Computed values

Compound & Symmetry & Theory & Remark & Highest zone-center phonon frequency [cm-1] & experimental value \\
\hline
tetragonal Rb$_2$BaTa$_2$O$_7$ & I4/mmm, no. 139 & r2SCAN & without LO-TO splitting & 807 & - \\
tetragonal CsSeCN & P4mm, no. 99 & r²SCAN+rVV10 & without LO-TO splitting & 2069 & CsSeCN (Pnma): highest zone-centre phonon 2057 cm⁻¹ (powder, Raman) \\
rhombohedral CaMgZr$_2$N$_4$ & R$\bar{3}$m, no. 166 & r2SCAN & without LO-TO splitting & 648 & - \\
cubic Ag$_3$AuSe$_2$ & I4$_1$32, no. 214 & r²SCAN+rVV10 & without LO-TO splitting & 211 & - \\
Zn3PI3 & Pm & r²SCAN+rVV10 & without LO-TO splitting & 388 & - \\
NbBO4 & I41/amd & r²SCAN+rVV10 & without LO-TO splitting & 993 & - \\
monoclinic IO$_2$F & Cc, no. 9 & r2SCAN & without LO-TO splitting & 885 & - \\
weberite-type Ho$_3$TaO$_7$ & - & r2SCAN & without LO-TO splitting & 899 & - \\